Computed values

With DFT (PBEsol), we obtain for Sn2Ge2RuP4 (P1) (remark: doubtful) a static dielectric constant κ of 24.8.

With BLYP, we obtain for δ-NbNi3 a density of electronic states g(E) within roughly 0.2 eV on either side of the Fermi level of 0.695 states/eV per atom.

Calculations on WSi2 (Fddd) with HISS yield a theoretical E_gap of 0.00 eV. Experimentally, WSi2 (hexagonal, P6222) has a band gap of 0.4 eV (film, thermal gap from intrinsic region above 800 K, metastable phase, sheet resistivity vs temperature).

With mBEEF, we obtain for RuB2 (Pmmn) (applied [001]–[100] shear of +1.5%) a density of electronic states g(E) within roughly 0.2 eV on either side of the Fermi level of 0.184 states/eV per atom, a ΔE vs. the undeformed cell of 0.626 meV per atom and a shear stress of 1.544 GPa.

Calculations on WS3 (P4/nmm) with DFT-LDA (remark: doubtful: it includes the strain energy of another functional's geometry) yield a ΔE_f of -0.12 eV atom⁻¹.

With DFT (PBEsol), we obtain for AgNbWAl9 (Fmm2) (remark: without LO-TO splitting) a highest-frequency Γ mode without LO–TO splitting of 365 1/cm.

With r2SCAN meta-GGA, we obtain for Sn3Pb3S2Se4 (C2) (biaxially strained by -0.5% in the (010) plane) a d_max from S to its first coordination shell of 3.229 angstrom and a strain component in the direction normal to (010) of 0.478 %.

With DFT (PBEsol), we obtain for LiInS2 (Pmn21) a cell volume per atom of 22.5 Å3/atom. As measured, LiInS2 (Pna21) has a volume of 22.43 Å³/atom (diffraction).

With r2SCAN+rVV10, we obtain for Ni4SeO3 (I-42m) a ΔE_f of -0.67 eV atom⁻¹.

With r2SCAN meta-GGA, we obtain for CsKPdH2 (I4mm) a directionally averaged hole effective mass (harmonic mean) of 1.797 m₀.

With HSE06 hybrid DFT, we obtain for SrAg2GaIn (Imm2) a density of electronic states g(E) within roughly 0.2 eV on either side of the Fermi level of 0.333 states/eV per atom.

With PBEsol+U, we obtain for MgTa2O6 (C2/m) (remark: doubtful) a directionally averaged hole effective mass (harmonic mean) of 2.897 m₀.

Calculations on KLu2NbO6 (R3) with r2SCAN+D3(BJ)-ATM yield a theoretical smallest valence-to-conduction band gap at the same k-point of 4.007 eV.

With PET-OMAD-S (machine-learned potential), we obtain for MoZn2Al (P4/mmm) (applied [100]–[001] shear of +1.5%) a wavenumber of the lowest-lying optical phonon at the Brillouin zone centre (negative if imaginary) of 169.7 1/cm.

With HSEsol, we obtain for Co3Cd2B2 (Cmmm) a cell volume per atom of 11.7 Å3/atom.

With r2SCAN meta-GGA, we obtain for Cs2Pb2I4ClBr (Amm2) a crystallographic density D_x of 4.781 g/cm³, a mean nearest-neighbour distance of 3.210 angstrom, a lattice constant a of 6.395 angstrom, a b of 11.31 angstrom, a lattice parameter c of 12.52 angstrom and an average distance between Cl and its 2 nearest neighbours of 2.854 angstrom.

Calculations on CdRhF6 (R-3) with HISS yield a theoretical E_gap of 3.54 eV.

With PET-OMat-S (machine-learned potential), we obtain for Hf2ZrRh (P4/mmm) a cell volume per atom of 19.9 Å3/atom.

With r2SCAN+D4, we obtain for K3Ag3P2 (R-3m) a static dielectric constant κ of 11.9.

Calculations on ferroelectric LiNbO3 (biaxially strained by +1% in the (0001) plane) with DFT (PBEsol) yield a cell volume per atom of 10.7 Å3/atom. Measurements on unstrained LiNbO3 (R3c) find a volume of 10.61 Å³/atom (293 K, diffraction).

With DFT (PBEsol), we obtain for Be2Cd3SeS4 (Cm) a m_e* of 0.20 m₀.

Calculations on GaN (R3m) (+1.6% biaxial strain in the (0001) plane) with PET-MAD-S 1.6 (machine-learned potential) yield a ΔE vs. the undeformed cell of 7.620 meV per atom and a mean in-plane normal stress in the tension-positive convention of 6.610 GPa.

Calculations on CuIrSnS4 (Imma) with SOGGA yield a theoretical smallest valence-to-conduction band gap at the same k-point of 0.698 eV.

Calculations on Cs2CaS2O8 (R-3m) with MACE-MPA-0 (machine-learned potential) yield a ΔE_f of -2.13 eV atom⁻¹.

Calculations on Cs2TeBr3Cl3 (Cm) with DFT (PBEsol) (remark: doubtful: it relaxed to a cell whose proportions differ from the given one's by over 8%) yield a directionally averaged hole effective mass (harmonic mean) of 1.542 m₀, a Hill shear modulus of 6.16 GPa, an aggregate Young's modulus Y (VRH) of 15.53 GPa, a Poisson's ratio (Voigt–Reuss–Hill average) of 0.261 and a polycrystalline longitudinal sound velocity of 2.174 km s⁻¹.

With DFT (PBEsol), we obtain for WTiGeSi3 (P4/mmm) a wavenumber of the lowest-lying optical phonon at the Brillouin zone centre (negative if imaginary) of 81.12 1/cm, an e-ph resistivity at 300 K (I ∥ ab) of 17.14 μΩ·cm, a c-axis ρ_e-ph at 300 K of 26.91 μΩ·cm, an electron-phonon coupling parameter of 0.346 and a 300 K electron mean free path of 9.209 nm.

With SevenNet-l3i5 (machine-learned potential), we obtain for Ta4CuAl3 (P3m1) a ΔE_f of -0.04 eV atom⁻¹.

With r2SCAN meta-GGA, we obtain for Sr2ZnSbBi (Pmmn) a wavenumber of the lowest-lying optical phonon at the Brillouin zone centre (negative if imaginary) of 42.83 1/cm.

Calculations on CuAu-ordered InGaSb2 (P-4m2) (1 + 1 superlattice) with PBE0 yield a theoretical E_gap of 0.91 eV. In the lab, Ga0.5In0.5Sb (alloy, F-43m) shows a band gap of 0.34 eV.

With HSE06 hybrid DFT, we obtain for Cd4SnTe5 (Immm) a ΔE_f of -0.38 eV atom⁻¹.

With TPSSh, we obtain for La2Al2TeSe3 (Pm) a theoretical E_gap of 0.61 eV.

With rVV10, we obtain for PbBrI (P21/m) a cell volume per atom of 39.9 Å3/atom.